First-principles data

| Formula | Symmetry | Theory | Bulk resistivity at room temperature [uOhm cm] | experiment |
|---|---|---|---|---|
| tetragonal Sr2IrPt3Al4 | P-4m2, tetragonal | r²SCAN | 23.0 | - |
| tetragonal TiTe4 | P4/mcc, tetragonal | PBEsol+SOC | 62.0 | - |
| rock-salt zirconium(IV) carbide | Fm-3m, cubic | r²SCAN | 18.0 | resistivity 42 μΩ cm (cubic (A1)) |
| tetragonal MgPd5Zn2 | I4/mmm, tetragonal | r²SCAN | 7.4 | - |
| tetragonal diplatinum silicide | - | r²SCAN | 4.2 | Pt2Si (I4/mmm): resistivity 35.2 μΩ cm (film, 295 K, four-point probe) |
| tetragonal HfCuSiAs | P4/nmm, tetragonal | PBEsol+SOC | 18.0 | - |
| Ca3Ag2Al7 | R-3m | r²SCAN | 17.0 | - |
| tetragonal HoCo2Si2 | I4/mmm, tetragonal | r²SCAN | 13.0 | - |
| ScCu2 | I4/mmm | r²SCAN | 13.0 | - |
| Sc5Si3 | P63/mcm | r²SCAN | 93.0 | resistivity 143 μΩ cm (293 K) |
| hexagonal HfZr5 | P6/mmm, hexagonal | r²SCAN | 38.0 | - |
| Ho2CdGe2 | P4/mbm | r²SCAN | 39.0 | - |
| r-TiAl2 | - | r²SCAN | 17.0 | - |
| full-Heusler Ru2VGa | - | r²SCAN | 24.0 | - |
| ZnIn5S8 | F-43m | r²SCAN | 72.0 | - |
| orthorhombic Ti3GeO | Cmcm, orthorhombic | r²SCAN | 48.0 | - |
| BaCuAl6 | P4/mmm | r²SCAN | 18.0 | - |
| ScTe4 | P4/mcc | r²SCAN | 84.0 | - |
| trigonal Zr10Ge6C | P-31m, trigonal | r²SCAN | 74.0 | - |
| rhombohedral Ti2Ir3In2 | R-3m, rhombohedral | PBEsol+SOC | 24.0 | - |
| tetragonal ErOs2Si2 | I4/mmm, tetragonal | r²SCAN | 18.0 | - |
| hexagonal Y3PdZn3Si2 | P-62m, hexagonal | r²SCAN | 66.0 | - |
| orthorhombic Sc4AsTe3 | Cmmm, orthorhombic | r²SCAN | 45.0 | - |
| tetragonal ThPd2Si2 | I4/mmm, tetragonal | r²SCAN | 18.0 | - |